Calculations on AgAsO₃(112̄6) (space group R3̄) with DFT-r2SCAN yield a surface formation energy of 0.53 J m⁻².

With DFT-r2SCAN, we obtain for the (11-22) surface of VFe3Al2 (space group P-3m1) a surface formation energy of 2.45 J m⁻².

Calculations on PtBi2 (space group P31m) with rev-vdW-DF2 yield a magnetization M of 0.00 μB/atom.

With DFT-r2SCAN, we obtain for Ca7Rh20B14 (space group Fmmm) (remark: −1.88 eV and −2.01 eV on other faces) an O adsorption energy (r2SCAN) of -1.49 eV.

Calculations on HfTl₂Se₃ (space group P2₁/m) with DFT-HSE06 yield a theoretical direct band gap of 1.10 eV and a theoretical E_gap with SO coupling of 0.82 eV.

Calculations on Y₄Sb₃Se (space group Cmmm) with DFT-PBEsol yield an area-weighted mean surface energy from the Wulff construction of 0.594 J m⁻², a flatness of the Wulff polyhedron of 1, a crystal elongation from the Wulff construction of 1.07, a Wulff shape sphericity Ψ of 0.81 and an E_f of a 5 nm nanoparticle of -1.232 eV atom⁻¹.

With r2SCAN, harmonic, we obtain for Zr5O2N (space group C2/c) a lowest optical phonon frequency ω_opt(Γ) in r2SCAN (< 0 if imaginary) of 122 cm^-1, a frequency of the top phonon branch at Γ at the r2SCAN level, ignoring LO-TO splitting of 495 cm^-1, a r2SCAN minimum phonon frequency ω_min over cell-doubling modes (< 0 if imaginary) of 79 cm^-1, a r²SCAN minimum phonon frequency (negative if imaginary, otherwise set to 0) of 0 cm^-1, a highest r2SCAN phonon frequency of 499 cm^-1 and an average phonon frequency ⟨ω⟩ calculated with r2SCAN of 267 cm^-1.

With DFT-HSE06, we obtain for Mg4Pd7Ga6 (space group Im-3m) a theoretical energy band gap of 0.00 eV.

With DFT-HSE06, we obtain for BaDyCuTe3 (space group Cmcm) (remark: 4f levels left out) a theoretical direct band gap of 1.47 eV and a theoretical E_gap with SO coupling of 0.97 eV.

Calculations on BiAuK₂ (space group Cmcm) with DFT-r2SCAN yield a magnetization M of 0.00 μB/atom.

With DFT-r2SCAN, we obtain for BiSrBaSbO₆ (space group R3) a magnetization M of 0.00 μB/atom.

With optB86b-vdW, we obtain for Zr₃LiTe₆ (space group P3̄1m) a ΔEf of -0.95 eV atom⁻¹.

Calculations on GaCa₂SbO₆ (space group R3̄) with DFT-HSE06 yield a theoretical energy band gap of 4.16 eV.

With DFT-r2SCAN, we obtain for Al₂SrGe₂(101̄2) (space group P3̄m1) a WF of 2.80 eV.

Calculations on IrBaAs₂(010) (space group Cmcm) with r2SCAN+rVV10 yield a surface formation energy of 0.76 J m⁻².

Calculations on Cu₂Pd₂H (space group P4/mmm) with DFT-r2SCAN yield a volume per atom of 11.2 Å^3/atom.

Calculations on Pb₁₅SbSe₁₆ (space group Im3̄m) with r2SCAN+rVV10 yield a volume per atom of 28.8 Å^3/atom.

Calculations on GaZnAgTe₃ (space group Cm) with DFT-HSE06 yield a volume per atom of 30.3 Å^3/atom.

With r2SCAN+rVV10, we obtain for Cu₂GeTeS₂ (space group Imm2) a ΔEf of -0.30 eV atom⁻¹.

Calculations on Nb₂Ti₃C₄(401̄) (space group C2/m) with DFT-r2SCAN yield a WF of 3.80 eV.

With DFT-r2SCAN, we obtain for a neutral Sc vacancy in ScCo2 (space group Fd-3m) a vacancy-induced change in total magnetic moment of 2.48 μ_B.

Calculations on HgCoSe₄C₄N₄ (space group I4̄) with DFT-HSE06 yield a theoretical direct band gap of 3.30 eV and a theoretical E_gap with SO coupling of 3.06 eV.

Calculations on layered perovskite RuSr₂O₄ (space group I4/mmm) (pH: 7) with a Pourbaix diagram (r2SCAN, with tabulated energies of ions and oxides) yield an aqueous decomposition free energy ΔG_pbx at 1.23 V and pH 7 of 0.43 eV atom⁻¹, a fraction of non-O, non-H atoms dissolved or released as gas at pH 7 and 1.23 V of 67 % and a volume ratio of oxygen-containing solid products to the parent phase at pH 7 and 1.23 V of 0.3.

With DFT-r2SCAN, we obtain for FeBe₁₅S₁₆ (space group I4̄3m) a ΔEf of -1.16 eV atom⁻¹.